Ag$_{2}$GeS$_{3}$ (space group No. 9) was studied in DFT-HSE06, where its calculated direct band gap equals 1.288 eV. In the lab, Ag2GeS3 (Cmc21) shows a smallest direct gap of 2.13 eV (powder, UV-vis diffuse reflectance).

In$_{2}$SeS (space group No. 187) (+2% biaxial strain in the (0001) plane) was studied in PBE0@PBE, where its calculated direct band gap equals 1.528 eV.

Within SCAN, AuInCl4 (space group C2/m) is found to have a calculated direct band gap of 1.274 eV.

Rb2GeS3 (space group C2/m) (+1.5% biaxial strain in the (001) plane) was studied in HSE06@PBE, where its calculated direct band gap equals 3.424 eV.

Within HSE06@PBE, Zn$_{3}$MgS$_{4}$ (space group No. 6) (-1.2% uniaxial strain along [010]) is found to have a calculated direct band gap of 3.561 eV. In experiments on Zn0.75Mg0.25S (alloy, P63mc), the band gap is 3.95 eV (film, 300 K, optical transmission).

Within DFT-PBE, SnSiO$_{4}$ (space group No. 3) is found to have a calculated direct band gap of 2.725 eV.

BiSbAs$_{2}$O$_{10}$ (space group No. 2) (-2% biaxial strain in the (100) plane) was studied in HSE06@PBE, where its calculated direct band gap equals 2.629 eV.

Within HSE06@PBE, K$_{2}$Te$_{3}$ (potassium tritelluride) (space group No. 62) is found to have a calculated direct band gap of 1.512 eV.